Calculated properties

Crystal & Symmetry & Theory & Result & experiment \\
\hline
Hf2I3Br3 & P-62m & HSE06 & computed E_g^dir 0.80 eV; computed E_gap with SO coupling 0.60 eV; computed spin-orbit-corrected direct band-gap energy 0.77 eV & - \\
Sc₇Hf₂ & P3̄1m & r2SCAN & d ln M/d ln V 0.15; B 61.0 GPa & - \\
MgMn₂SnO₆ & R3 & r2SCAN+U shifted to the HSE06 gap & refractive index extrapolated to infinite wavelength 2.50; high-frequency dielectric constant 6.24; 589 nm refractive index 3.52; zero-frequency electronic birefringence Δn(0) 0.002; Δn at 589 nm 0.691; E_onset (direct absorption, α = 1/μm) 1.75 eV & - \\
Au4InSn3 & P2/c & r2SCAN & average Au Bader charge -0.77 e; average In Bader charge 0.77 e; average Sn Bader charge 0.78 e & - \\
PtInGa4 & P21/m & r2SCAN & CIE 1976 lightness 89; CIE 1976 a* coordinate 0.00; yellowness (b*) 1; CIELAB chroma C* 1 & - \\
K₂PbHfTe₄ & P2/m & r2SCAN+rVV10 & average K Bader charge 0.79 e; average Pb Bader charge 0.77 e; average Hf Bader charge 1.89 e; average Te Bader charge -1.06 e & - \\
C₁₃H₂₃N₃O₃ & P1 & r2SCAN+rVV10 & energy above hull (E_hull) 111 meV/atom; cohesion energy 4.50 eV/atom; volumetric mass density 1.30 g/cc & - \\
Ni5Te & C2/m & r2SCAN & average Ni Bader charge -0.02 e; average Te Bader charge 0.08 e & - \\
Ru₂PdGa₃ & Cmmm & r2SCAN & formation energy per atom -0.49 eV/atom & - \\
FePaSi₂O₈ & I4̄m2 & r2SCAN+U & abs(m_spin) on Fe (SOC) 4.15 μ_B & - \\
potassium lanthanum sulfide & P6₃/mmc & r2SCAN with spin–orbit coupling & band gap E_g including spin-orbit coupling (r2SCAN) 2.94 eV & KLaS2 (R-3m): optical gap 3.82 eV (at room temperature, from the photoluminescence excitation spectrum, on a lightly Eu-doped single crystal) \\
Sr₂NiPdIn₄ & Amm2 & r2SCAN & average Sr Bader charge 1.34 e; average Ni Bader charge -0.74 e; average Pd Bader charge -1.07 e; average In Bader charge -0.22 e & - \\
WMn2P12 & C2/c & r2SCAN & electron DOS mass m_de 2.1 m0; effective density of states in the conduction band at room temperature 7.6e+19 cm⁻³; energy of the next conduction band above the lowest one 0.63 eV; m_h* 1.1 m0; m*_DOS,h 1.0 m0; N_v at room temperature 2.7e+19 cm⁻³ & - \\
TlTi₅Se₈ & C2/m & r2SCAN & formation energy per atom -1.29 eV/atom & - \\
C₂H₈Cl₂CoN₄S₂ & Cc & r2SCAN+rVV10 & incompressibility 16 GPa & - \\
V₂SiO₇ & P6₃/m & r2SCAN & modulus of rigidity (G) 38.1 GPa; Young's modulus of elasticity 87.3 GPa; Poisson's ratio σ 0.15; volumetric mass density 2.74 g/cc; B 34.7 GPa; elastic anisotropy index Aᵁ 1.7 & - \\